Crystal	Symmetry	System	measured	Method	Cell volume per atom [A^3/atom]
monoclinic C3H9ISn	P2_1/m	pressure: 4.5 GPa	-	rVV10	10
GaNbCN	P-6m2	-	-	PBEsol	10
rhombohedral titanium aluminum carbide Ti2AlC	R3m	-	-	PBEsol	14
orthorhombic Ta2Pt2GeSi	Pmc2_1	-	-	PBEsol	15
monoclinic Nb-Au-Ag compound NbAu6Ag	C2/m	-	-	optPBE-vdW	18
CoPt	P-3m1	-	CoPt (P4/mmm): volume 13.34 Å³/atom (diffraction)	PBEsol	13
K2TiN2	P-3m1	-1.2% biaxial strain in the (0001) plane	-	PBEsol	18
hexagonal BaAl2O4 (barium aluminate)	P6_322	(0001) biaxial strain, ε = -2.4%	unstrained BaAl2O4 (P6322): volume 14.88 Å³/atom (diffraction)	r²SCAN	14
orthorhombic Ba-Cu-Zn compound BaCuZn2	Cmcm	-	-	r²SCAN	23
rhombohedral In2Ga2N3As	R3m	-	-	r²SCAN	16
orthorhombic molybdenum cobalt germanide MoCoGe	Pnma	-	-	PBEsol	13
trigonal Mn-Rh-Ga compound MnRh3Ga2	P-3m1	magnetic configuration: parallel	-	r²SCAN	14
tetragonal AgCuBi2O2Se2	P-4m2	-	-	LAK	19
RuO4	C2/c	at 2 GPa	-	PET-OMat-S+D3(BJ) (machine-learned potential)	14
BaSrAl4S8	C222	-	-	HSE06	25
trigonal Mo-Co-Sn compound Mo3Co4Sn2	P-3m1	-	-	PET-OMat-S (machine-learned potential)	15
stannite-type Cu2HgSiTe4	-	-	-	HSE06	28
tetragonal Ta-Pd-Hg compound TaPdHg2	P4/mmm	-	-	r²SCAN	19
monoclinic vanadium rhenium sulfide VReS4	Cm	pressure: 4 GPa	-	rVV10	17
monoclinic zirconium vanadium germanide Zr2V2Ge3	C2/m	-	-	PBEsol	17
IrO2	Pa-3	+3% biaxial strain in the (001) plane	unstrained IrO2 (P42/mnm): volume 10.68 Å³/atom (diffraction)	PET-OMat-S (machine-learned potential)	10
triclinic C4H4N2O3	P-1	pressure: 1.5 GPa	C4H4N2O3 (P-1) at ambient pressure: volume 9.08 Å³/atom (150 K, diffraction)	r2SCAN+D3(BJ)	8
monoclinic Bi2S3 (bismuth sulfide)	P2_1/m	-	Bi2S3 (Pnma): volume 25.36 Å³/atom (diffraction)	r2SCAN+D4	28
tetragonal Ta-Mn-Ga compound TaMn2Ga	P4/mmm	(001) biaxial strain, ε = +3.6%	-	LDA	13